Simulation summary

Na2NiO2 (Immm, No. 71); DFT-PBEsol; atomic volume 12 Å³ per atom [observed: Na2NiO2 (Cmc21): volume = 11.84 Å³/atom (diffraction)]
LiSc2NbO6 (P21/c); DFT (r2SCAN); atomic volume 11 Å³ per atom
CuAg7 (Fm-3m, No. 225), ε_biax = -1% in the (100) plane; MACE-MPA-0 (machine-learned potential); atomic volume 17 Å³ per atom
ZnZr3C2 (P6_3/mmc, No. 194); DFT (r2SCAN); atomic volume 16 Å³ per atom
Sn2SiGe2 (R3m, No. 160), ε_biax = -2.4% in the (0001) plane; DFT (r2SCAN); atomic volume 26 Å³ per atom
Zr2CuAsP (P3m1, No. 156), under 7.5 GPa; DFT-PBEsol; atomic volume 16 Å³ per atom
InScN2 (P-3m1, No. 164), ordering with P-3m1 symmetry, 25% of pairs unlike; hybrid DFT (HSE06); atomic volume 14 Å³ per atom
CsKInBi (R3m, No. 160), under 0.5 GPa; MACE-MPA-0+D3(BJ) (machine-learned potential); atomic volume 42 Å³ per atom
TlSe-type InGaSe2 (I4/mcm), +2.4% biaxial strain in the (001) plane; DFT (r2SCAN); atomic volume 27 Å³ per atom
SrRu2S6 (P-31m); DFT (r2SCAN); atomic volume 19 Å³ per atom
RhSn2 (Cmce), +1% biaxial strain in the (010) plane; hybrid DFT (HSE06); atomic volume 20 Å³ per atom [observed: unstrained RhSn2 (I4/mcm): volume = 19.25 Å³/atom (diffraction)]
MgVN2 (R-3m, No. 166), FM; DFT (r2SCAN) (remark: doubtful); atomic volume 9 Å³ per atom